Simulation summary

Within Boltzmann equation in r2SCAN+U+rVV10, VMoO₅ (space group P4/n) is found to have a proportion of κ_lat due to intermode phonon tunnelling at 300 K (Boltzmann transport, r²SCAN+U) of 6.10 % and a mean relative phonon linewidth at 300 K (BTE, r2SCAN+U) of 1.79 %.
Within r2SCAN meta-GGA, ScTiO (space group Imma) (remark: the magnetic order is undecided) is found to have a net magnetization of 0.08 μB/atom.
Experimentally, CaSb2O6 (P-31m) has a volume of 13.27 Å³/atom (294 K, diffraction). Within r2SCAN meta-GGA, PbSb2O6-type CaSb₂O₆ is found to have an atomic volume of 13.4 Å3/atom.
Within r2SCAN+rVV10, LiSb4Te7 (space group Cm) (no spin) is found to have a ρ of 6.22 g cm⁻³, an E_coh per atom of 2.70 eV per atom and a total density of states (TDOS) at EF of 0.33 per eV per atom.
Ni₁₄AlSn (space group P4/mmm) was studied in GGA-PBEsol, where its mean current spin polarization ⟨P⟩ (e-ph scattering only) equals 78 %, its maximum spin polarization of the phonon-limited current over all directions equals 83 %, its unsigned mean current spin polarisation with phonon scattering alone equals 78 % and its phonon contribution to the resistivity at T = 300 K along the best-conducting axis equals 7.27 μΩ·cm.
Within r2SCAN meta-GGA, the (2-1-13) surface of Mn3CoSi4 (space group R3) is found to have a surface formation energy of 1.94 J m⁻².
Ba₂SrUO₆ (space group Fm3̄m) was studied in r2SCAN meta-GGA, where its atomic volume equals 17.7 Å3/atom.
Within r2SCAN+rVV10, BaMgTe₂ (space group Pnma) (temperature: 300) is found to have a κL,c(300 K) from DFT (r2SCAN) + phonon BTE of 1.22 W/mK.
Tm₂Au₂Sn (space group P4₂/mnm) was studied in r2SCAN meta-GGA (remark: 4f moments left out), where its net magnetization equals 0.00 μB/atom.
Within r2SCAN meta-GGA, FeTi₂O₅ (space group Cmcm) (remark: without scattering by spins) is found to have a lattice thermal conductivity along the a axis at 300 K from the Boltzmann transport equation with r2SCAN of 7.39 W/mK, a BTE-calculated b-direction phonon thermal conductivity κph at 300 K in r2SCAN of 6.92 W/mK, a κL,c(300 K) from DFT (r2SCAN) + phonon BTE of 6.11 W/mK, a r2SCAN-BTE orientationally averaged lattice thermal conductivity at 300 K in the isotopically pure limit of 6.83 W/mK and a lattice thermal conductivity along the most conductive direction at 300 K (BTE, r2SCAN) of 7.39 W/mK.
Within r2SCAN meta-GGA, BaAu₄Ga₄ (space group P4₂/nmc) is found to have a computed energy band gap of 0.00 eV.
ZnBe2Te3 (space group Cc) was studied in strained cells' levels (r2SCAN, without spin-orbit coupling), where its DP constant for holes equals 2.1 eV.
Within AMSET without the carriers' screening of phonons (r2SCAN's bands fitted to HSE06's, with spin-orbit coupling), BiSb₃Se₆ (space group P2₁/m) is found to have a μn at 600 K from AMSET of 21 cm2/V·s, a maximum n-type power factor at 600 K (AMSET) of 4.0 μW/(cm K²), an n-type Seebeck coefficient S (10¹⁹ cm⁻³, 600 K, AMSET) of -296 uV/K, a peak n-type ZT at 600 K with an assumed lattice thermal conductivity of 0.21, a μe (AMSET, 600 K, second-best axis) of 16 cm2/V·s and a 1/τ_POP (electrons, pure crystal, 600 K) of 184.8 per ps.
InP₃O₉ (space group P1̄) (temperature: 300) was studied in HSE06 hybrid DFT, where its lattice thermal cond. κ_latt ∥ c (T = 300 K, HSE06, Boltzmann eq.) equals 2.80 W/mK.
Within r2SCAN meta-GGA, RuSn (space group P2₁3) is found to have a ρ of 10.65 g cm⁻³, a decomposition energy ΔEd (compound minus competing phases) of 89 meV per atom and an E_coh per atom of 4.81 eV per atom.
TlBiSe₂ (space group R3̄m) (temperature: 600, bands: hse06, doping: 19) was studied in r2SCAN's bands fitted to HSE06's (with spin-orbit coupling), where its band gap (+) or band overlap (−) of the band structure used, in HSE06 with SOC equals 0.02 eV.
CrIrO4 (space group Cmmm) was studied in r2SCAN meta-GGA, where its bulk modulus K equals 257 GPa.
CaLaFeMoO₆ (space group Pc) was studied in r2SCANh, where its computed energy band gap equals 0.88 eV.
Within r2SCAN meta-GGA, Na4GaAl2Si3O12I (space group Cc) is found to have a net magnetization of 0.00 μB/atom.
ScRhGa₃ (space group Pnma) (spin-orbit: if heavy) was studied in r2SCAN meta-GGA, where its r2SCAN logarithmically averaged phonon energy ħω_log, with the spin-orbit coupling correction if any equals 12.0 meV, its clean-limit London penetration depth (r2SCAN, with any spin-orbit correction) equals 70 nm, its coherence length ξ of the defect-free superconductor from r2SCAN, with any correction for spin-orbit interaction equals 558 nm and its λ⟨ω²⟩ (r2SCAN, with any SOC correction) equals 115 meV².
BaAu₂Sn₂ (space group P4/nmm) (element: Ba) was studied in PBEsol, harmonic, where its lowest Γ-point optical phonon frequency (PBEsol, negative if imaginary) equals -16 cm-1, its PBEsol wavenumber of the highest mode at q = 0 with no LO-TO correction equals 157 cm-1, its minimum phonon wavenumber over wave vectors that double the unit cell (DFT-PBEsol, negative when imaginary) equals -20 cm-1, its most negative imaginary-mode wavenumber calculated with the PBEsol functional (0 if none) equals -20 cm-1 and its maximum phonon frequency (PBEsol) equals 161 cm-1.
Within r2SCAN meta-GGA, ZrPtSi (space group Pnma) is found to have a net magnetization of 0.00 μB/atom.
Within r2SCAN meta-GGA, Sc₅BiSb₄ (space group C2/m) is found to have an atomic volume of 25.8 Å3/atom.
NiAuIn₄ (space group P4/mmm) was studied in r2SCAN meta-GGA, where its bulk modulus K equals 85 GPa.